First-principles data

GeSb$_{2}$Se$_{2}$Te$_{2}$ (R3m, No. 160), substitutional Sn impurity at the Sb site (site 2 of 2), 1 in 8
functional: rev-vdW-DF2
lattice parameter along the a axis: 4.145 angstrom
c: 40.00 angstrom
average bond length at the dopant site (6 nearest neighbors): 3.030 angstrom
change in average atomic volume: -0.513 %

Nb2AsP (Imm2), (010) surface, 3.4 Å film
functional: WC
remark: doubtful: it includes the strain energy of another functional's geometry
surface formation energy: 2.1 J m-2

HfWCo(110) surface (Fmmm, No. 69), 6.4 Å film
functional: BLYP
calculated band-gap energy: 0.0 eV

Nb$_{2}$CS$_{2}$ (R-3m, No. 166), 2D form, 2 layers
functional: r2SCAN+D3(BJ)
density of states N(E) averaged over approximately E$_{F}$ ± 0.2 eV: 0.310 states/eV per atom

rock-salt CsCl(001) surface, 10.6 Å film
functional: r2SCAN
surface formation energy: 0.1 J m-2

PdTe2 (P-3m1), (10-10) surface, 7.1 Å film
functional: rev-vdW-DF2
work function: 5.0 eV

alpha-quartz SiO$_{2}$(0001) surface, 10.9 Å film
functional: PBEsol
surface formation energy: 2.4 J m-2
measured: SiO2 (quartz, P3121): mean surface energy 0.78 J/m² (powder)

alumotantite (AlTaO$_{4}$), substitutional Nb impurity at the Ta site, 1 in 8
functional: HSEsol
calculated largest spacing between adjacent energy levels near the Fermi level: 4.681 eV
calculated energy gap between occupied and unoccupied states: 4.681 eV

Mg$_{2}$ZnCl$_{6}$ (C2/m, No. 12)
functional: PBE+D3
remark: doubtful: it includes the strain energy of another functional's geometry
ΔH$_{f}$: -1.7 eV atom⁻¹

VNbO$_{4}$ (I4$_{1}$md, No. 109), neutral Nb vacancy, 36-atom cell
functional: PBEsol
density of states N(E) averaged over approximately E$_{F}$ ± 0.4 eV: 0.316 states/eV per atom
degree of spin polarisation around E$_{F}$: 74.34 %
cell spin magnetic moment: 7 Bohr magnetons
maximum local spin moment: 1.237 Bohr magnetons

K$_{4}$PbI$_{6}$ (Pbam, No. 55)
functional: PBE0
calculated band-gap energy: 4.6 eV

BP, 2D form
functional: PBE+D3
E$_{vac}$ − E$_{CBM}$: 4.2 eV

WTiIr2O8 (Immm), neutral H interstitial, 24-atom cell, from the pure elements
functional: PBE
remark: doubtful: it includes the strain energy of another functional's geometry
formation enthalpy: 0.2 eV

Ga$_{2}$O$_{3}$, (100)-oriented slab, about 12 Å thick
functional: HSE06@PBE
calculated band-gap energy: 4.0 eV

Ta$_{2}$MoCo(110) surface (Fm-3m, No. 225), 6.6 Å film
functional: EAM (force field)
surface formation energy: 2.0 J m-2

CdZn$_{4}$S$_{5}$(11-20) surface (R3m, No. 160), 7.7 Å film
functional: B3LYP+D4
calculated smallest direct gap: 3.637 eV
measured: CdZn4S5 (alloy, F-43m): band gap 3.25 eV (film, 190 nm, optical absorption)

BiTaTe4 (Pmn21), (100) surface, 3.9 Å film
functional: PBEsol
mean distance to the closest neighbouring atom: 2.668 angstrom
z$_{max}$ − z$_{min}$ of the slab's atomic positions: 2.950 angstrom
shortest interatomic contact: 2.604 angstrom

IrPtSi$_{2}$ (Pmn2$_{1}$, No. 31)
functional: PBEsol
ΔH$_{f}$: -0.8 eV atom⁻¹

wurtzite SiC(11-20) surface, 6.2 Å film, hydrogen-capped
functional: WC
remark: doubtful: it includes the strain energy of another functional's geometry
excess energy per unit surface area vs. the bulk and free H$_{2}$ molecules: -0.040 J m-2

AlB$_{3}$P$_{4}$ (P-43m, No. 215)
functional: PBEsol
volume: 14 Å³ per atom

2H-CuInO2 (P63/mmc), (11-20) surface, 6.6 Å film
functional: PBE+D4
ionisation energy: 4.6 eV

LuNi$_{2}$B$_{2}$C (Fmmm, No. 69)
functional: LDA
lattice parameter along the a axis: 4.814 angstrom
b: 4.818 angstrom
c: 10.36 angstrom
D$_{calc}$: 9.012 g/cm³
mean distance to the closest neighbouring atom: 1.819 angstrom
average distance between Ni and its 4 nearest neighbours: 2.032 angstrom

NbWSe$_{4}$ (Pmmn, No. 59), 2D form, 1 layer
functional: PBE
remark: doubtful: it includes the strain energy of another functional's geometry
ΔH$_{f}$: -0.7 eV atom⁻¹

Ta$_{5}$NbN$_{3}$ (Cm, No. 8), substitutional P impurity at the N site (site 2 of 2), 1 in 9
functional: PBE
density of states N(E) averaged over approximately E$_{F}$ ± 0.4 eV: 0.425 states/eV per atom

ZrS$_{2}$ (P2$_{1}$/c, No. 14)
functional: MACE-MPA-0 (machine-learned potential)
ΔH$_{f}$: -1.4 eV atom⁻¹
measured: ZrS2 (α, P-3m1): formation enthalpy -577.39 kJ/mol (298 K)

HfSiO$_{4}$ (F-43m, No. 216)
functional: HSE06@PBE
calculated smallest direct gap: 6.356 eV

HfZrMoW3 (R3m)
functional: SevenNet-0 (machine-learned potential)
ΔH$_{f}$: -0.3 eV atom⁻¹

Si$_{2}$CO$_{6}$ (C2, No. 5)
functional: PBE
remark: doubtful: the pseudopotential, basis or grid may have caused an error
calculated largest spacing between adjacent energy levels near the Fermi level: 7.400 eV
calculated energy gap between occupied and unoccupied states: 7.400 eV

calcite-type AlBO$_{3}$, substitutional Si impurity at the Al site, 1 in 8
functional: r2SCAN
lattice parameter along the a axis: 4.480 angstrom
c: 13.86 angstrom
average bond length at the dopant site (6 nearest neighbors): 1.993 angstrom
change in average atomic volume: 1.444 %

WMo$_{2}$C$_{3}$ (P-6m2, No. 187), substitutional vanadium impurity at the Mo site, 1 in 8
functional: PBEsol
substitution energy E$_{sub}$: 0.1 eV

PbAl2S4 (Cccm), neutral F interstitial, 28-atom cell, from the pure elements
functional: PBEsol
formation enthalpy: -1.4 eV

TaWS$_{4}$ (P-6m2, No. 187), neutral S vacancy (next to 3 W), 24-atom cell, from the pure elements
functional: optB88-vdW
remark: doubtful: it includes the strain energy of another functional's geometry
formation enthalpy: 3.8 eV